Relaxed structures from a DFT study of Ru on Ti's site in BaTiO3 (R3m)

They can include metastable forms and reference structures, such as a clean host or a free molecule. Learned potentials proposed many of the starting structures, and made any amorphous part.

A periodic cell (Ba12O36RuTi11, charge -2), relaxed in r2SCAN with forces of up to 0.16 eV/Å left:
60
Lattice="-5.6797 6.5584 -4.6628 2.8399 8.198 4.6628 5.6797 6.5584 -4.6628" pbc="T T T"
Ba -0.001 13.132 -9.284
O 1.48 12.26 -7
O -2.843 9.81 -6.933
O 2.853 9.815 -6.929
Ba 0.006 9.853 -6.947
O 1.445 17.236 -6.933
Ru -0.001 13.113 -5.786
O -2.825 6.535 -4.607
O 2.83 6.536 -4.599
Ba 0.005 6.562 -4.625
O -4.252 9.039 -4.61
O -1.425 9.009 -4.592
O 1.417 9.012 -4.586
O 4.267 9.042 -4.609
O 0.004 11.414 -4.561
Ba -2.83 11.48 -4.639
Ba 2.84 11.482 -4.625
O 1.464 13.977 -4.564
O 4.248 13.965 -4.583
O 2.842 16.409 -4.586
O 1.403 18.849 -4.609
Ti -2.913 4.952 -3.477
Ti 2.909 4.955 -3.48
Ti 5.659 9.777 -3.456
Ti 0.024 9.85 -3.509
Ti 2.818 14.746 -3.538
Ba 0.005 3.282 -2.305
O -1.397 5.746 -2.263
O 1.401 5.749 -2.262
O 4.203 5.698 -2.341
Ba -2.837 8.187 -2.298
O 0.003 8.178 -2.25
Ba 2.847 8.204 -2.294
O 5.683 8.268 -2.333
O 1.426 10.649 -2.27
O -1.444 10.662 -2.256
O 4.255 10.673 -2.285
Ba 0.008 13.118 -2.302
O 2.842 13.115 -2.26
Ba 5.673 13.118 -2.307
O 1.415 15.599 -2.255
O -2.839 13.106 -2.238
O -1.41 15.583 -2.241
O 4.281 15.604 -2.248
Ti -0.002 6.511 -1.178
Ti -2.839 11.472 -1.189
Ti -0.001 16.405 -1.18
Ti 5.679 16.395 -1.2
Ti 2.842 11.529 -1.132
O 0.004 4.959 0.037
Ba 0.01 9.834 0.02
Ba 5.669 9.841 0.026
O 1.44 12.282 0.032
O 4.239 12.275 0.035
O 1.433 7.393 0.087
O 4.217 7.41 0.106
O 2.838 9.822 0.083
O -1.4 12.295 0.053
Ti 2.861 8.185 1.123
O 1.395 9.032 2.428

A periodic cell (Ba12O36RuTi11, atomic moments summing to 1.9 μB), relaxed in r2SCAN with forces of up to 0.18 eV/Å left:
60
Lattice="-5.6797 6.5584 -4.6628 2.8399 8.198 4.6628 5.6797 6.5584 -4.6628" pbc="T T T"
Ba -0.003 13.112 -9.28
Ba 0 9.865 -6.974
O 1.465 12.282 -6.958
O 0.018 14.807 -6.962
O -2.83 9.828 -6.907
O 2.845 9.782 -6.894
O -1.357 12.331 -6.886
O 1.45 17.24 -6.909
Ru 0.01 13.118 -5.789
Ba -2.834 11.482 -4.658
Ba 2.848 11.485 -4.657
O -2.827 6.546 -4.593
O 2.842 6.528 -4.562
Ba -0.01 6.552 -4.65
O -1.391 9.031 -4.569
O 1.411 9.009 -4.575
O 4.278 9.032 -4.59
O 0.02 11.438 -4.562
O 1.406 13.934 -4.607
O 4.222 13.96 -4.565
O 2.834 16.368 -4.562
O 1.394 18.868 -4.569
Ti 0.001 9.803 -3.55
Ti 5.683 9.798 -3.54
Ti 2.884 14.79 -3.52
Ba -0.007 3.283 -2.324
Ba -2.843 8.185 -2.309
Ba 2.858 8.183 -2.308
Ba -0.001 13.125 -2.306
Ba 5.677 13.109 -2.326
O 1.397 15.596 -2.258
O 4.259 15.572 -2.256
O -1.38 5.753 -2.241
O 1.408 5.756 -2.239
O 0.01 8.185 -2.24
O -1.445 10.672 -2.242
O 1.439 10.664 -2.247
O 4.223 10.688 -2.247
O -2.837 13.099 -2.231
O 2.823 13.099 -2.243
O -1.402 15.597 -2.239
Ti 0.006 6.528 -1.228
Ti -2.835 11.482 -1.239
Ti 2.816 11.468 -1.238
Ti -0.016 16.392 -1.234
Ti 5.684 16.402 -1.213
Ba 0.003 9.846 0.009
Ba 5.674 9.835 0.006
O 1.412 2.49 0.064
O 0.006 4.915 0.084
O 1.446 7.4 0.1
O 4.237 7.412 0.097
O 2.831 9.829 0.096
O -1.398 12.303 0.084
O 1.392 12.313 0.088
O 4.286 12.314 0.09
Ti 2.822 8.206 1.11
Ti -0.037 13.141 1.108
Ti 5.656 13.09 1.081
O 1.399 9.018 2.421

A periodic cell (Ba12O36RuTi11, charge +2, atomic moments summing to 1.9 μB), relaxed in r2SCAN with forces of up to 0.24 eV/Å left:
60
Lattice="-5.6797 6.5584 -4.6628 2.8399 8.198 4.6628 5.6797 6.5584 -4.6628" pbc="T T T"
Ba 0.004 13.113 -9.29
Ba -0.005 9.838 -6.967
O -2.834 9.825 -6.907
O 2.84 9.794 -6.888
O 1.349 12.352 -6.855
O 0.001 14.747 -6.928
O 1.442 17.244 -6.906
O -1.345 12.359 -6.839
Ti 2.854 8.253 -5.816
Ru 0.003 13.122 -5.771
O 1.365 13.911 -4.651
Ba 0.009 16.397 -4.663
O -2.834 6.54 -4.563
O 2.838 6.534 -4.576
O -1.38 9.028 -4.567
O 1.416 9.012 -4.593
O 4.272 9.028 -4.601
Ba -2.827 11.462 -4.637
O 0.001 11.48 -4.611
Ba 2.826 11.484 -4.633
O -1.367 13.909 -4.643
O 4.211 13.961 -4.584
O 2.833 16.369 -4.557
O 1.4 18.884 -4.546
Ti 5.698 9.841 -3.565
Ti -0.015 9.732 -3.494
Ti 2.952 14.833 -3.484
Ba 0.003 3.275 -2.323
Ba -2.863 8.21 -2.311
O 0.002 8.216 -2.276
Ba 2.852 8.194 -2.307
O 1.443 10.659 -2.252
O 4.232 10.671 -2.255
Ba 0 13.112 -2.344
Ba 5.684 13.107 -2.32
O -1.385 15.581 -2.257
O 1.396 15.584 -2.267
O 4.263 15.575 -2.27
O -1.4 5.759 -2.23
O 1.395 5.765 -2.236
O -1.437 10.672 -2.238
O -2.826 13.093 -2.241
O 2.831 13.094 -2.249
Ti 2.833 11.47 -1.279
Ti -0.001 16.384 -1.262
Ti -0.002 6.497 -1.219
Ti -2.833 11.494 -1.243
Ba 0.001 9.85 0.005
Ba 2.836 14.747 0.003
O 1.384 2.492 0.077
O -0.007 4.908 0.08
O 1.471 7.394 0.093
O 2.855 9.802 0.096
O -1.395 12.32 0.127
O 1.393 12.309 0.086
O 4.286 12.305 0.082
Ti 0.038 13.109 1.052
Ti 5.641 13.084 1.057
Ti 2.739 8.264 1.178
O 1.426 9.011 2.393

A periodic cell (Ba12O36RuTi11, charge +4), relaxed in r2SCAN with forces of up to 0.34 eV/Å left:
60
Lattice="-5.6797 6.5584 -4.6628 2.8399 8.198 4.6628 5.6797 6.5584 -4.6628" pbc="T T T"
Ba -0.008 9.835 -6.978
O -2.838 9.825 -6.897
O 2.842 9.812 -6.882
O -1.332 12.355 -6.861
O 1.329 12.358 -6.861
O -0.006 14.655 -6.863
O 1.42 17.215 -6.926
Ru -0.004 13.111 -5.789
Ti 2.842 8.324 -5.731
Ba -0.001 6.543 -4.651
Ba -5.674 6.554 -4.659
O 0.01 11.585 -4.688
O -1.321 13.874 -4.687
O 1.315 13.893 -4.705
O -2.838 6.531 -4.553
O 2.846 6.534 -4.555
O 1.431 9.027 -4.607
O 4.258 9.018 -4.595
O -1.362 9.059 -4.566
Ba -2.835 11.463 -4.639
Ba 2.852 11.504 -4.628
O 4.216 13.958 -4.583
O 2.822 16.359 -4.584
O 1.401 18.876 -4.57
Ti 5.725 9.923 -3.568
Ti -0.043 9.697 -3.402
Ti 2.993 14.842 -3.44
Ba -2.824 8.201 -2.305
O 0.007 8.213 -2.277
Ba 2.825 8.2 -2.284
O -1.412 10.667 -2.275
O 1.437 10.665 -2.287
O 4.243 10.652 -2.271
Ba 0.003 13.126 -2.296
O 2.823 13.084 -2.275
Ba 5.684 13.13 -2.298
O -1.389 15.571 -2.256
O 1.392 15.581 -2.26
O 4.245 15.574 -2.284
O -1.398 5.755 -2.235
O 1.392 5.765 -2.235
O -2.82 13.07 -2.248
Ti 2.842 11.46 -1.28
Ti 0.002 16.378 -1.259
Ti 0 6.494 -1.208
Ti -2.841 11.492 -1.215
Ba 0.002 9.855 0.022
Ba 5.676 9.866 0.037
O 1.368 2.485 0.114
O -0.002 4.917 0.07
O 1.461 7.38 0.087
O 2.86 9.784 0.076
O -1.394 12.311 0.105
O 1.401 12.297 0.067
O 4.277 12.302 0.06
Ti 0.065 13.083 1.049
Ti 5.617 13.08 1.046
Ti 2.688 8.288 1.215
Ba 2.857 11.477 2.328
O 1.438 9.009 2.38

A periodic cell (Ba12O36RuTi11, charge -1, atomic moments summing to 1 μB), relaxed in r2SCAN with forces of up to 0.19 eV/Å left:
60
Lattice="-5.6797 6.5584 -4.6628 2.8399 8.198 4.6628 5.6797 6.5584 -4.6628" pbc="T T T"
Ba -0.013 13.126 -9.256
O -2.838 9.84 -6.982
O 1.447 12.278 -6.991
Ba -0.003 9.833 -6.916
Ru -0.006 13.122 -5.785
Ti -2.853 8.203 -5.685
Ti 2.835 8.185 -5.7
O -2.846 6.581 -4.668
O 2.844 6.584 -4.666
O -4.23 9.013 -4.661
O 4.237 9.019 -4.663
Ba -0.002 6.561 -4.591
O -1.434 8.996 -4.633
O 1.448 8.991 -4.642
O 0.004 11.398 -4.559
Ba -2.837 11.491 -4.59
Ba 2.828 11.481 -4.59
O 1.452 13.952 -4.596
Ba -0.003 16.383 -4.603
O 2.842 16.434 -4.649
O 1.445 18.842 -4.648
Ti -2.838 4.918 -3.364
Ti 2.807 4.892 -3.374
Ti -0.016 9.893 -3.419
Ti 5.668 9.863 -3.367
Ti 2.797 14.743 -3.363
O 5.672 8.282 -2.351
O -2.845 3.301 -2.336
Ba -0.015 3.28 -2.258
O -1.459 5.725 -2.336
O 1.454 5.714 -2.327
O 4.23 5.716 -2.327
Ba -2.851 8.212 -2.255
O 0.005 8.171 -2.293
Ba 2.838 8.202 -2.262
O -1.399 10.626 -2.297
O 1.434 10.647 -2.277
O 4.278 10.674 -2.324
O 7.091 10.671 -2.329
Ba -0.002 13.11 -2.282
O 2.852 13.144 -2.299
Ba 5.676 13.125 -2.26
O 1.441 15.572 -2.313
O 4.243 15.576 -2.319
Ti -0.001 6.614 -1.035
Ti -2.849 11.473 -1.023
Ti 2.802 11.46 -1.045
O -0.003 4.946 -0.006
O -1.4 7.366 0.012
O 1.402 7.37 0.012
O 2.844 9.884 0.014
O -1.441 12.296 0.002
O 1.439 12.297 0.011
O 4.267 12.298 0.034
O 4.228 7.399 0.063
Ba -0.002 9.837 0.075
Ti 2.868 8.179 1.3
O 1.444 9.011 2.34
O 2.833 6.586 2.357
O 4.245 9.015 2.352

A periodic cell (Ba12O36RuTi11, charge +1, atomic moments summing to 2.8 μB), relaxed in r2SCAN with forces of up to 0.34 eV/Å left:
60
Lattice="-5.6797 6.5584 -4.6628 2.8399 8.198 4.6628 5.6797 6.5584 -4.6628" pbc="T T T"
Ba -0.001 13.116 -9.284
Ba -0.003 9.857 -6.974
O -2.839 9.823 -6.9
O 2.844 9.796 -6.891
O -1.384 12.323 -6.892
O 1.395 12.318 -6.892
O 0.005 14.734 -6.894
O 1.443 17.232 -6.908
Ru 0.004 13.112 -5.796
Ba -2.834 11.477 -4.657
Ba 2.842 11.484 -4.653
O -2.835 6.535 -4.561
O 2.836 6.537 -4.575
O -1.391 9.04 -4.565
O 1.393 9.036 -4.579
O 4.279 9.028 -4.585
O 0.003 11.496 -4.591
O -1.409 13.94 -4.594
O 1.407 13.934 -4.598
O 4.232 13.962 -4.57
Ba 0.002 16.402 -4.648
O 2.837 16.37 -4.564
O 1.397 18.874 -4.573
Ti 5.688 9.849 -3.577
Ti -0.011 9.764 -3.526
Ti 2.898 14.796 -3.527
Ba 0.01 3.28 -2.328
Ba -2.845 8.193 -2.308
O 0.004 8.205 -2.259
Ba 2.856 8.185 -2.318
Ba 0.002 13.12 -2.308
Ba 5.683 13.112 -2.319
O 4.264 15.577 -2.264
O -1.386 5.758 -2.233
O 1.394 5.767 -2.239
O -1.441 10.682 -2.249
O 1.445 10.67 -2.249
O 4.239 10.669 -2.249
O -2.832 13.1 -2.239
O 2.836 13.088 -2.242
O -1.397 15.587 -2.236
O 1.395 15.591 -2.245
Ti 2.837 11.463 -1.261
Ti 0 6.534 -1.239
Ti -2.841 11.48 -1.244
Ti -0.007 16.388 -1.247
Ti 5.693 16.407 -1.205
Ba -0.003 9.848 -0.003
Ba 2.841 14.749 0.004
O 1.394 2.482 0.093
O 0.002 4.905 0.086
O 1.451 7.4 0.097
O 2.845 9.806 0.097
O -1.393 12.312 0.1
O 1.395 12.31 0.094
O 4.287 12.313 0.089
Ti 2.795 8.217 1.125
Ti 0.012 13.106 1.074
Ti 5.662 13.093 1.075
O 1.404 9.025 2.403

A periodic cell (Ba12O36RuTi11, charge +3, atomic moments summing to 0.9 μB), relaxed in r2SCAN with forces of up to 0.36 eV/Å left:
60
Lattice="-5.6797 6.5584 -4.6628 2.8399 8.198 4.6628 5.6797 6.5584 -4.6628" pbc="T T T"
Ba 0.005 9.844 -6.979
O -2.829 9.826 -6.902
O 2.855 9.799 -6.887
O -1.318 12.34 -6.874
O 1.333 12.337 -6.878
O 0.005 14.694 -6.883
O 1.435 17.221 -6.923
Ti 2.842 8.307 -5.754
Ru 0.005 13.113 -5.787
O -1.321 13.895 -4.659
O 1.321 13.903 -4.672
O -2.826 6.532 -4.564
O 2.854 6.534 -4.564
Ba -5.664 6.556 -4.646
O 1.437 9.02 -4.611
O 4.271 9.017 -4.598
O -1.362 9.052 -4.574
Ba -2.835 11.472 -4.647
O 0.008 11.547 -4.65
Ba 2.852 11.498 -4.644
O 4.219 13.957 -4.584
Ba 0.002 16.412 -4.641
O 2.83 16.357 -4.579
O 1.407 18.875 -4.573
Ti 5.72 9.889 -3.576
Ti 2.988 14.846 -3.455
Ti -0.043 9.714 -3.434
Ba -2.831 8.189 -2.31
O 0.012 8.218 -2.281
Ba 2.84 8.195 -2.291
O -1.414 10.664 -2.271
O 1.445 10.665 -2.278
O 4.247 10.662 -2.27
Ba 0.004 13.123 -2.307
O 2.829 13.084 -2.268
Ba 5.69 13.128 -2.31
O -1.382 15.573 -2.257
O 1.4 15.582 -2.262
O 4.257 15.572 -2.281
O -1.39 5.756 -2.238
O 1.398 5.768 -2.24
O -2.816 13.073 -2.244
Ti 2.846 11.459 -1.286
Ti 0.006 16.382 -1.266
Ti 0.004 6.496 -1.217
Ti -2.842 11.488 -1.232
Ba 0.001 9.852 0.019
Ba 2.844 14.744 0.005
O 1.382 2.487 0.097
O 0.003 4.913 0.071
O 1.468 7.384 0.084
O 2.86 9.792 0.081
O -1.388 12.309 0.103
O 1.404 12.301 0.074
O 4.289 12.307 0.067
Ti 0.053 13.093 1.041
Ti 5.638 13.079 1.046
Ti 2.711 8.279 1.2
Ba 2.86 11.476 2.331
O 1.447 9.004 2.378

A periodic cell (Ba26O78RuTi25, charge -2), relaxed in r2SCAN:
130
Lattice="-2.8399 11.4772 -4.6628 -8.5196 -1.6396 -9.3255 -5.6797 6.5584 9.3255" pbc="T T T"
Ba -11.356 9.841 -13.893
O -9.882 8.985 -11.614
O -9.928 4.121 -11.523
Ru -11.364 9.841 -10.393
Ba -8.533 8.203 -9.269
O -8.519 3.305 -9.223
O -9.957 5.748 -9.195
O -11.366 8.139 -9.179
O -12.838 10.69 -9.181
O -9.886 10.696 -9.187
O -7.105 10.671 -9.19
O -14.206 13.111 -9.187
Ti -11.337 6.579 -8.157
Ti -8.545 11.489 -8.159
Ti -8.522 1.563 -8.116
O -8.519 0.074 -6.95
O -9.965 2.491 -6.855
O -7.075 2.493 -6.861
Ba -8.521 4.921 -6.944
O -9.932 7.383 -6.859
O -7.128 7.387 -6.864
Ba -11.347 9.843 -6.937
O -8.523 9.813 -6.867
Ba -5.683 9.845 -6.924
O -12.762 12.302 -6.865
O -9.949 12.303 -6.858
O -11.367 4.892 -6.846
O -5.679 4.904 -6.848
O -12.811 7.394 -6.848
Ti -11.358 3.272 -5.84
Ti -5.68 3.273 -5.844
Ti -8.471 8.227 -5.821
Ti -11.408 13.142 -5.817
Ba -8.515 1.627 -4.599
Ba -11.346 6.564 -4.609
Ba -5.681 6.571 -4.606
O -7.13 9.001 -4.566
Ba -14.2 11.494 -4.59
Ba -8.519 11.472 -4.612
O -15.6 13.932 -4.552
O -12.748 13.918 -4.568
O -5.672 1.642 -4.534
O -9.914 4.106 -4.513
O -7.122 4.111 -4.517
O -4.236 4.123 -4.516
O -8.522 6.519 -4.521
O -12.766 9.028 -4.522
O -9.975 9.027 -4.527
O -4.288 9.014 -4.549
O -11.355 11.438 -4.525
O -5.702 11.462 -4.547
O -9.905 13.948 -4.511
Ti -8.518 4.924 -3.512
Ti -2.835 4.919 -3.52
Ti -11.363 9.834 -3.51
Ti -5.608 9.878 -3.457
Ti -14.274 14.774 -3.435
Ba -11.359 3.283 -2.251
Ba -5.686 3.275 -2.269
Ba -14.198 8.204 -2.255
Ba -8.52 8.199 -2.288
Ba -2.834 8.219 -2.257
O -4.325 10.621 -2.289
Ba -11.378 13.115 -2.279
Ba -5.658 13.107 -2.264
O -4.236 0.846 -2.2
O -8.512 3.247 -2.197
O -2.848 3.265 -2.192
O -7.077 5.746 -2.178
O -12.759 5.753 -2.182
O -9.954 5.753 -2.195
O -4.285 5.757 -2.182
O -11.352 8.171 -2.196
O -5.699 8.162 -2.196
O -12.795 10.666 -2.201
O -9.925 10.67 -2.186
O -7.142 10.663 -2.198
O -14.185 13.092 -2.206
O -8.519 13.09 -2.182
O -12.739 15.589 -2.198
Ti -2.832 1.639 -1.178
Ti -11.371 6.545 -1.173
Ti -5.661 6.568 -1.177
Ti -8.513 11.486 -1.187
Ti -14.211 11.429 -1.149
O -1.415 2.487 0.116
O -11.338 4.902 0.116
Ba -8.531 4.91 0.056
Ba -2.832 4.919 0.065
O -12.784 7.404 0.115
O -4.257 7.381 0.14
Ba -11.374 9.837 0.053
O -8.519 9.813 0.15
Ba -5.665 9.844 0.051
O -12.756 12.324 0.141
O -9.968 12.312 0.144
O -7.099 12.302 0.133
O -11.362 14.738 0.147
Ba -8.522 14.759 0.062
O -4.283 2.474 0.159
O -5.683 4.888 0.155
O -9.914 7.394 0.154
O -7.125 7.398 0.153
Ti -5.687 3.282 1.147
Ti -8.524 8.201 1.136
Ti -11.359 13.118 1.145
Ti -5.672 13.12 1.154
Ba -11.38 6.546 2.4
Ba -5.676 6.557 2.385
Ba -8.524 11.487 2.389
O -7.117 4.115 2.488
O -4.235 4.111 2.488
O -8.517 6.537 2.48
O -9.962 9.037 2.478
O -7.076 9.038 2.485
O -5.683 11.455 2.475
O -9.921 13.949 2.467
O -7.13 13.946 2.463
O -8.522 16.378 2.482
Ti -8.538 4.927 3.489
Ti -5.676 9.846 3.477
Ti -8.518 14.769 3.484
Ba -8.524 8.199 4.726
O -7.068 5.76 4.817
O -4.285 5.763 4.817
O -5.68 8.177 4.815
O -7.124 10.676 4.81
O -8.524 13.096 4.812
Ti -5.679 6.563 5.806
O -7.12 7.397 7.146

A periodic cell (Ba26O78RuTi25, atomic moments summing to 1.9 μB), relaxed in r2SCAN with forces of up to 0.10 eV/Å left:
130
Lattice="-2.8399 11.4772 -4.6628 -8.5196 -1.6396 -9.3255 -5.6797 6.5584 9.3255" pbc="T T T"
Ba -11.358 9.833 -13.953
O -9.921 4.103 -11.563
O -9.905 9.012 -11.619
Ru -11.354 9.838 -10.453
Ba -8.52 8.188 -9.335
O -9.945 10.653 -9.261
O -8.516 3.241 -9.229
O -9.96 5.737 -9.229
O -11.347 8.159 -9.231
O -12.805 10.689 -9.233
O -7.139 10.669 -9.224
O -14.207 13.106 -9.233
Ti -8.516 1.595 -8.223
Ti -11.361 6.531 -8.23
Ti -8.487 11.494 -8.209
O -8.505 0.031 -6.954
Ba -8.518 4.904 -6.999
Ba -11.366 9.838 -6.976
Ba -5.677 9.829 -6.994
O -9.976 2.485 -6.899
O -7.071 2.478 -6.899
O -11.366 4.907 -6.909
O -5.677 4.894 -6.898
O -12.806 7.393 -6.896
O -9.92 7.386 -6.902
O -7.127 7.391 -6.898
O -8.532 9.808 -6.907
O -12.761 12.312 -6.902
O -9.97 12.302 -6.904
Ti -11.363 3.27 -5.91
Ti -5.68 3.28 -5.916
Ti -8.533 8.185 -5.921
Ti -11.372 13.122 -5.905
Ba -8.521 1.642 -4.662
Ba -11.362 6.556 -4.658
Ba -5.677 6.552 -4.664
Ba -14.195 11.485 -4.654
Ba -8.53 11.476 -4.659
O -5.687 1.6 -4.561
O -9.915 4.116 -4.572
O -7.123 4.111 -4.567
O -4.238 4.111 -4.564
O -8.517 6.535 -4.574
O -12.756 9.029 -4.57
O -9.962 9.028 -4.572
O -7.074 9.033 -4.57
O -4.285 9.032 -4.559
O -11.359 11.445 -4.568
O -5.687 11.446 -4.561
O -15.596 13.942 -4.581
O -9.913 13.949 -4.569
O -12.8 13.95 -4.571
Ti -8.525 4.921 -3.583
Ti -2.835 4.922 -3.582
Ti -11.364 9.826 -3.574
Ti -5.707 9.819 -3.588
Ti -14.227 14.774 -3.559
Ba -11.356 3.285 -2.321
Ba -5.683 3.282 -2.328
Ba -14.196 8.196 -2.321
Ba -8.525 8.192 -2.327
Ba -2.829 8.209 -2.322
Ba -11.368 13.113 -2.337
Ba -5.669 13.111 -2.323
O -4.256 0.817 -2.249
O -2.849 3.24 -2.236
O -8.518 3.254 -2.239
O -12.761 5.75 -2.238
O -9.957 5.756 -2.248
O -7.071 5.758 -2.237
O -4.282 5.756 -2.233
O -11.351 8.171 -2.248
O -5.674 8.184 -2.235
O -12.797 10.658 -2.237
O -9.908 10.669 -2.236
O -7.111 10.667 -2.232
O -4.199 10.692 -2.212
O -14.191 13.067 -2.235
O -8.518 13.087 -2.235
O -12.745 15.589 -2.238
Ti -2.83 1.638 -1.242
Ti -11.367 6.55 -1.245
Ti -5.676 6.557 -1.25
Ti -14.201 11.457 -1.241
Ti -8.52 11.473 -1.249
Ba -8.524 4.915 -0.003
Ba -2.83 4.91 0.003
Ba -11.365 9.83 -0.002
Ba -5.679 9.836 0.012
Ba -8.524 14.757 0
O -4.284 2.466 0.094
O -1.409 2.465 0.08
O -11.344 4.899 0.067
O -5.677 4.892 0.093
O -12.789 7.394 0.068
O -9.912 7.394 0.096
O -7.121 7.395 0.098
O -4.236 7.393 0.096
O -8.516 9.815 0.097
O -12.752 12.309 0.098
O -9.96 12.309 0.096
O -7.07 12.313 0.097
O -11.361 14.729 0.095
Ti -5.677 3.277 1.08
Ti -8.521 8.197 1.082
Ti -11.358 13.111 1.079
Ti -5.693 13.126 1.096
Ba -11.37 6.549 2.333
Ba -5.683 6.558 2.334
Ba -8.52 11.478 2.335
O -7.119 4.112 2.425
O -4.238 4.114 2.425
O -8.519 6.533 2.429
O -9.961 9.031 2.43
O -7.076 9.035 2.429
O -5.681 11.455 2.429
O -7.116 13.947 2.412
O -9.912 13.952 2.43
O -8.519 16.369 2.431
Ti -8.514 4.914 3.406
Ti -5.681 9.838 3.416
Ti -8.513 14.76 3.416
Ba -8.515 8.201 4.662
O -7.082 5.752 4.763
O -4.289 5.757 4.758
O -5.686 8.173 4.763
O -7.123 10.671 4.761
O -8.518 13.092 4.759
Ti -5.678 6.557 5.747
O -7.134 7.385 7.095

A periodic cell (Ba26O78RuTi25, charge +2, atomic moments summing to 1.8 μB), relaxed in r2SCAN:
130
Lattice="-2.8399 11.4772 -4.6628 -8.5196 -1.6396 -9.3255 -5.6797 6.5584 9.3255" pbc="T T T"
O -9.914 4.138 -11.534
O -10.021 9.084 -11.483
Ru -11.363 9.874 -10.411
Ba -8.508 -1.614 -9.275
Ba -8.512 8.217 -9.284
O -12.721 10.643 -9.275
O -10.013 10.64 -9.276
O -8.528 3.261 -9.205
O -9.967 5.777 -9.201
O -11.362 8.208 -9.217
O -7.162 10.687 -9.206
O -14.187 13.111 -9.212
Ti -8.494 1.699 -8.217
Ti -11.364 6.525 -8.191
Ti -8.396 11.574 -8.109
Ba -8.515 4.942 -6.965
Ba -5.674 9.862 -6.972
O -8.531 -0.018 -6.871
O -9.971 2.495 -6.878
O -7.094 2.486 -6.884
O -11.362 4.937 -6.897
O -5.681 4.906 -6.873
O -12.803 7.416 -6.875
O -9.916 7.415 -6.876
O -7.121 7.415 -6.874
O -8.535 9.831 -6.883
Ba -11.362 9.855 -6.949
O -12.746 12.317 -6.898
O -9.969 12.315 -6.898
Ti -11.358 3.288 -5.888
Ti -5.677 3.303 -5.891
Ti -8.536 8.211 -5.905
Ti -11.342 13.134 -5.905
Ba -8.52 1.67 -4.633
O -9.92 4.137 -4.55
Ba -11.359 6.583 -4.632
Ba -5.684 6.566 -4.643
O -7.065 9.055 -4.55
Ba -14.194 11.495 -4.628
Ba -8.524 11.507 -4.627
O -12.799 13.969 -4.556
O -9.915 13.966 -4.556
O -5.697 1.618 -4.542
O -7.128 4.129 -4.545
O -4.235 4.13 -4.543
O -8.518 6.555 -4.546
O -4.256 9.047 -4.546
O -12.75 9.057 -4.544
O -9.957 9.054 -4.542
O -11.356 11.473 -4.544
O -5.68 11.456 -4.532
O -15.587 13.975 -4.522
Ti -8.519 4.943 -3.568
Ti -2.834 4.952 -3.569
Ti -5.742 9.844 -3.561
Ti -11.356 9.858 -3.568
Ti -14.141 14.761 -3.577
O -4.279 0.826 -2.251
Ba -11.36 3.321 -2.303
Ba -5.672 3.322 -2.307
Ba -14.184 8.228 -2.316
Ba -8.53 8.21 -2.302
Ba -2.836 8.213 -2.291
Ba -11.342 13.134 -2.308
Ba -5.685 13.142 -2.286
O -8.517 3.264 -2.215
O -2.843 3.252 -2.202
O -12.767 5.772 -2.203
O -9.97 5.772 -2.209
O -7.07 5.782 -2.217
O -4.281 5.782 -2.212
O -11.363 8.193 -2.205
O -5.668 8.208 -2.221
O -12.803 10.702 -2.208
O -9.896 10.695 -2.21
O -7.092 10.684 -2.219
O -4.185 10.72 -2.161
O -14.198 13.127 -2.21
O -8.51 13.106 -2.204
O -12.78 15.604 -2.214
Ti -2.756 1.703 -1.167
Ti -11.358 6.579 -1.226
Ti -5.68 6.589 -1.235
Ti -14.196 11.516 -1.243
Ti -8.524 11.498 -1.224
Ba -2.846 4.944 0.021
Ba -8.511 4.95 0.016
Ba -11.351 9.86 0.02
Ba -5.688 9.854 0.041
Ba -8.535 14.788 0.023
O -4.286 2.484 0.119
O -1.426 2.48 0.102
O -11.361 4.912 0.135
O -5.677 4.91 0.118
O -12.82 7.416 0.128
O -9.922 7.414 0.125
O -7.123 7.417 0.118
O -4.234 7.418 0.122
O -8.515 9.836 0.121
O -12.753 12.332 0.121
O -9.951 12.335 0.124
O -7.035 12.334 0.124
O -11.361 14.749 0.124
Ti -5.677 3.298 1.089
Ti -8.523 8.219 1.101
Ti -11.368 13.138 1.097
Ti -5.793 13.218 1.216
Ba -11.358 6.582 2.37
Ba -5.688 6.577 2.356
Ba -8.532 11.496 2.361
O -5.667 11.478 2.441
O -7.075 13.955 2.418
O -7.138 4.133 2.45
O -4.232 4.14 2.454
O -8.528 6.55 2.455
O -9.972 9.048 2.456
O -7.075 9.057 2.45
O -9.892 13.982 2.468
O -8.51 16.377 2.465
Ti -8.517 4.943 3.431
Ti -5.676 9.866 3.425
Ti -8.578 14.825 3.494
Ba -8.501 8.231 4.686
O -7.087 5.774 4.788
O -4.285 5.775 4.784
O -5.681 8.192 4.786
O -7.121 10.696 4.785
O -8.506 13.111 4.778
Ti -5.669 6.589 5.758
O -7.136 7.407 7.13
